Compound  Space group  System  Method  Remark  Result  observed
AlB2N3  Fmm2  1 GPa  PBE0@PBE  -  computed minimum direct band gap 5.587 eV  -
ordered Zr0.75Hf0.25O2  P4/mmm  4.5 GPa  HSE06@PBE  -  computed band gap E_g 5.42 eV  -
WMoS4  -  sheet, -1% biaxial strain in its plane  GFN1-xTB (tight binding)  -  strain energy per atom 2.352 meV/atom; avg. in-plane σ_2D (tension > 0) -1.277 N/m  -
Pb2Sn4Se3Te3  P2/m  -3.6% biaxial strain parallel to (001)  LAK  -  strain energy per atom 18.50 meV/atom; average in-plane normal stress (+ tensile, − compressive) -2.591 GPa  -
ordered InP0.2As0.8  R3m  -  MACE-MPA-0 (machine-learned potential)  -  heat of formation -0.24 eV/atom  -
TiMoS2Te2  P3m1  -  rev-vdW-DF2  -  heat of formation -0.78 eV/atom  -
Hg4SSeTe2  P3m1  -  PET-OMAD-S (machine-learned potential)  -  bulk modulus B_0 45 GPa  -
MnBi  P63/mmc  -  SevenNet-0 (machine-learned potential)  -  mean atomic volume 23.2 Å³/atom  volume 24.50 Å³/atom (diffraction)
WGeSi  I4mm  [100]–[001] shear strain: +2.25%  PBEsol  -  density of states within about 0.2 eV of the Fermi energy 0.166 states/eV per atom; average band velocity magnitude at E_F 4.928 10⁵ m/s; strain energy per atom 4.123 meV/atom; shear component of the stress tensor 4.124 GPa  -
Pt10AuAlP2  Pmmm  +2.25% biaxial strain in the (001) plane  PBE  -  a 3.999 Å; length of lattice vector b 7.248 Å; unit cell dimension c 7.654 Å; density 16.74 g cm⁻³; average nearest-neighbor distance ⟨d_NN⟩ 2.515 Å; shortest Au–neighbor distance in the first coordination shell 2.888 Å  -
Nb3WO8  Immm  -0.5% uniaxial strain along [010]  PBEsol  -  mean atomic volume 11.5 Å³/atom  -
ordered SnS1.75Se0.25  R3m  under uniaxial strain of +2.4% in the [11-20] direction  PET-OMat-S (machine-learned potential)  -  mean atomic volume 25.0 Å³/atom  -
Zr2TiNiSi4  Pm  under uniaxial strain of -2% in the [010] direction  PET-OMat-S (machine-learned potential)  -  mean atomic volume 15.5 Å³/atom  -
ordered Sn0.625Si0.375  P-43m  -  PBE  doubtful  theoretical Vickers hardness (H_v, empirical model) 2.960 GPa; polycrystalline longitudinal sound velocity 3.992 km/s; polycrystalline shear wave velocity 2.043 km/s; Debye temperature from elastic constants 219.4 K  -
KSr2AsI2  P-6m2  in the RbSr2AsI2 lattice  PBEsol  without LO-TO splitting  top zone-centre optical mode 172 cm^-1  -
Pb2CGe  P3m1  -  LDA  -  heat of formation 1.09 eV/atom  -
CuPt-ordered GaP0.5As0.5  -  -  PBE+D3  -  computed band gap E_g 0.77 eV  GaP0.5As0.5 (alloy, F-43m): band gap 2.0 eV (300 K)
YScGa4N6  Cm  biaxially strained by +1.6% in the (100) plane, cell otherwise fixed  B3LYP  -  computed minimum direct band gap 4.189 eV  -
TaC  P63/mmc  -  WC  -  density of states within about 0.2 eV of the Fermi energy 0.433 states/eV per atom; average band velocity magnitude at E_F 6.215 10⁵ m/s  -
HfMoO5  I4mm  -  r2SCAN  -  computed band gap E_g 1.35 eV  -
Pt3Cd3Ga2  Pmm2  at 4 GPa  PBEsol  -  a 4.353 Å; length of lattice vector b 5.702 Å; unit cell dimension c 5.188 Å; density 13.69 g cm⁻³; average nearest-neighbor distance ⟨d_NN⟩ 2.734 Å; shortest Cd–neighbor distance in the first coordination shell 2.752 Å  -
alpha-cristobalite SiO2  P41212  +2.4% uniaxial strain along [100], other dimensions held  PBEsol  -  average nearest-neighbor distance ⟨d_NN⟩ 1.619 Å; shortest Si–neighbor distance in the first coordination shell 1.619 Å; distance from silicon to the furthest atom in its first coordination sphere 1.621 Å  -
AuCuSn2  P-3m1  +1.2% uniaxial strain along [0001]  AM05+SOC  -  computed band gap E_g 0.00 eV  -
Co3S4  Fd-3m  -0.8% uniaxial strain along [001]  PBE  -  mean atomic volume 14.3 Å³/atom  unstrained Co3S4 (Fd-3m): volume 14.91 Å³/atom (diffraction)
LuTaO4  P-4m2  -  PBE  -  a 3.564 Å; unit cell dimension c 5.327 Å; density 10.30 g cm⁻³; average nearest-neighbor distance ⟨d_NN⟩ 2.077 Å; shortest Lu–neighbor distance in the first coordination shell 2.137 Å; distance from lutetium to the furthest atom in its first coordination sphere 2.137 Å  LuTaO4 (phase not stated): density 9.75 g/cm³
hexagonal InN  -  -  PET-OMAD-S (machine-learned potential)  without LO-TO splitting  top zone-centre optical mode 554 cm^-1  InN (F-43m): highest zone-centre phonon 457 cm⁻¹ (film, Raman scattering)
W3NbS5Se3  P3m1  -  optB88-vdW  -  density of states within about 0.4 eV of the Fermi energy 0.249 states/eV per atom  -
Ga5Al5C6As2  P3m1  -0.5% biaxial strain in the (0001) plane  PET-OMat-S (machine-learned potential)  -  mean atomic volume 14.2 Å³/atom  -
Ru2NiCu  Cm  -  PET-OMat-S (machine-learned potential)  without LO-TO splitting  top zone-centre optical mode 271 cm^-1  -
PbHfO3  R3m  -1% biaxial strain in the (0001) plane  PBE  -  computed band gap E_g 3.04 eV  unstrained PbHfO3 (perovskite, Pbam): band gap 3.4 eV (optical measurement)
Mo4IrPt3  Pmm2  -  PW91  -  density of states within about 0.2 eV of the Fermi energy 0.597 states/eV per atom  -
CdAs2  I4122  -  PW91  -  mean atomic volume 26.7 Å³/atom  -